ordered ZrSe0.5S2.5 (space group #6)
functional: r²SCAN+rVV10
net moment: 0.00 μB/atom

Y2GeS (space group #141)
functional: r²SCAN, quasi-harmonic to first order
mean linear thermal expansion at 300 K by r2SCAN: 10.9 10⁻⁶/K
mean linear thermal expansion from 300 to 1000 K by r2SCAN: 11.3 10⁻⁶/K
mean Grüneisen parameter at 300 K by r2SCAN: 1.52
thermal pressure coefficient at 300 K by r2SCAN: 2.52 MPa/K

Mn3Co4Si(0001) surface (space group #166)
functional: r2SCAN meta-GGA
surface energy: 2.59 J/m2

SrZn2Sb2 (space group #139)
functional: G0W0@r²SCAN
lifetime of electrons at 2 eV by G0W0: 17.3 fs
inelastic mean free path of electrons at 2 eV by G0W0: 8.7 nm
inelastic mean free path of electrons at 5 eV by G0W0: 2.1 nm
lifetime of holes at 2 eV by G0W0: 10.6 fs
inelastic mean free path of holes at 2 eV by G0W0: 6.9 nm

Li6Sb2As (space group #189)
functional: r2SCAN meta-GGA
calculated band gap: 0.00 eV

CuZnGaTe3 (space group #8)
functional: r²SCAN+rVV10
Debye mean of the sound speeds: 2.35 km/s
highest sound speed in any direction: 4.22 km/s
lowest sound speed in any direction: 1.70 km/s
acoustic impedance of a polycrystal: 23.2 MRayl
least lattice thermal conductivity at 300 K by Cahill's model: 0.48 W/(m K)

Hf3AlC (space group Cmcm)
functional: r2SCAN meta-GGA
width of the hyperbolic range of photon energy: 0.01 eV
chroma C*: 5
lightness L*: 73
redness a*: -1
yellowness b*: 5
least plasma energy over polarisations: 2.54 eV

Y5Cd4Al (space group P4/mmm)
functional: r2SCAN meta-GGA
root-mean-square Fermi velocity: 3.82 10⁵ m/s
plasma frequency along a: 3.48 eV
plasma frequency along b: 3.48 eV
plasma frequency along c: 2.49 eV

CdGa4As4S (space group #160)
functional: r²SCAN+rVV10
lattice thermal conductivity in its best direction at 300 K by the Boltzmann equation in r2SCAN: 18.92 W/(m K)

ThFe2Al10 (space group Cmcm)
functional: r2SCAN meta-GGA
bulk modulus: 102 GPa

Na4Sn (space group #87)
functional: anisotropic Eliashberg theory in PBEsol, with spin-orbit coupling
superconducting temperature by anisotropic Eliashberg theory, with spin-orbit coupling: 0.0 K

AuCrSe2 (space group #166)
functional: r2SCAN meta-GGA
volume: 22.5 Å³/atom

AgMg2InSe4 (space group Pmn21), temperature: 600, bands: hse06, carriers: electrons, doping: 19
functional: AMSET without the carriers' screening of phonons (r²SCAN's bands fitted to HSE06's, with spin-orbit coupling)
mobility of electrons at 600 K by AMSET: 87 cm²/(V s)
mobility of electrons at 600 K by AMSET along the second-best axis: 90 cm²/(V s)
share of polar phonons in the pure crystal's scattering of electrons at 600 K: 95 %
rate at which polar phonons scatter electrons in the pure crystal at 600 K: 97.0 per ps
mobility with 10¹⁹ electrons per cm³ at 600 K by AMSET: 66 cm²/(V s)
conductivity with 10¹⁹ electrons per cm³ at 600 K by AMSET: 106 S/cm

SbTe2(11-22) surface (space group #164)
functional: r²SCAN+rVV10
remark: perhaps lowered by a distortion
surface energy: 0.27 J/m2

cadmium selenite (CdSeO3) (space group #62), (001) surface plane
functional: r²SCAN+rVV10
surface energy: 0.54 J/m2

Y3IrO6 (space group #148)
functional: r2SCAN meta-GGA
bulk modulus: 104 GPa

LuMoO4 (space group #13), temperature: 300
functional: Boltzmann equation in r²SCAN
mean width of the phonons, as a share of their frequency, at 300 K by the Boltzmann equation in r2SCAN: 2.17 %
share of the lattice thermal conductivity that is tunnelling between modes at 300 K by the Boltzmann equation in r2SCAN: 5.21 %

CdSnSbP (space group Cc)
functional: Boltzmann equation in r²SCAN+rVV10
share of the lattice thermal conductivity that is tunnelling between modes at 300 K by the Boltzmann equation in r2SCAN: 0.78 %
ratio of the best direction's lattice thermal conductivity to the worst's at 300 K by the Boltzmann equation in r2SCAN: 1.14
lattice thermal conductivity in its worst direction at 300 K by the Boltzmann equation in r2SCAN: 5.86 W/(m K)
mean width of the phonons, as a share of their frequency, at 300 K by the Boltzmann equation in r2SCAN: 1.10 %
mean lattice thermal conductivity at 300 K by the Boltzmann equation in r2SCAN: 6.18 W/(m K)

magnesium hafnate (MgHfO3) (space group #161)
functional: BSE on r²SCAN
linear dichroism of the O K edge: 0.81 Mb
depth of the O K edge's first peak under the conduction band by the Bethe-Salpeter equation: 1.7 eV

Zr8C2N3 (space group #12)
functional: r2SCAN meta-GGA
density: 6.64 g/cm³
energy above competing phases: 97 meV/atom
cohesive energy: 6.99 eV/atom
states at Fermi level: 0.48 per eV per atom

TiMo7 (space group #123)
functional: r2SCAN meta-GGA
density: 9.57 g/cm³
energy above competing phases: 5 meV/atom
cohesive energy: 5.60 eV/atom
states at Fermi level: 0.49 per eV per atom

Zn2SnSe4 (space group #82)
functional: r2SCAN meta-GGA
volume: 25.6 Å³/atom

SrTe3O8 (space group P42/m)
functional: DD-r²SCANH with spin-orbit coupling
calculated band gap: 4.50 eV

Y3Se3S (space group #214)
functional: r2SCAN meta-GGA
shear modulus: 35 GPa
Young's modulus: 88 GPa

Ga2GeTe (space group I-42d), temperature: 900, bands: hse06, doping: 19
functional: r²SCAN's bands fitted to HSE06's (with spin-orbit coupling)
band gap of the bands used, in HSE06 with spin-orbit coupling, negative for an overlap: 0.90 eV

La2Pt4Al3 (space group Cmce), (101) surface
functional: r2SCAN meta-GGA
work function: 3.85 eV

Sc2CS (space group #194), temperature: 300
functional: r2SCAN meta-GGA
remark: without scattering by electrons
lattice thermal conductivity in its best direction at 300 K by the Boltzmann equation in r2SCAN: 17.35 W/(m K)
mean lattice thermal conductivity with one isotope of each element at 300 K by the Boltzmann equation in r2SCAN: 16.40 W/(m K)
lattice thermal conductivity along a at 300 K by the Boltzmann equation in r2SCAN: 17.35 W/(m K)
lattice thermal conductivity along b at 300 K by the Boltzmann equation in r2SCAN: 17.35 W/(m K)
lattice thermal conductivity along c at 300 K by the Boltzmann equation in r2SCAN: 13.83 W/(m K)

Mn3Al2Ge (space group #12)
functional: r2SCAN meta-GGA
volume: 13.9 Å³/atom

hafnium silicate (HfSiO4) (space group #141)
functional: r²SCAN, quasi-harmonic to first order
mean linear thermal expansion at 300 K by r2SCAN: 2.8 10⁻⁶/K
mean linear thermal expansion from 300 to 1000 K by r2SCAN: 3.9 10⁻⁶/K
mean Grüneisen parameter at 300 K by r2SCAN: 0.76
thermal pressure coefficient at 300 K by r2SCAN: 1.93 MPa/K
experiment: linear thermal expansion coefficient 2.77 10⁻⁶/K (polycrystal, 298 K, high-temperature XRD)

BiOS(102) surface (space group #139)
functional: r²SCAN+rVV10
surface energy: 0.66 J/m2

Th5As4Te (space group #12)
functional: G0W0@r²SCAN
lifetime of electrons at 2 eV by G0W0: 5.8 fs
inelastic mean free path of electrons at 2 eV by G0W0: 0.4 nm
inelastic mean free path of electrons at 5 eV by G0W0: 0.3 nm
lifetime of holes at 2 eV by G0W0: 9.4 fs
inelastic mean free path of holes at 2 eV by G0W0: 3.0 nm

Cd2GeO4 (space group Imma)
functional: HSE06 hybrid DFT
net moment: 0.00 μB/atom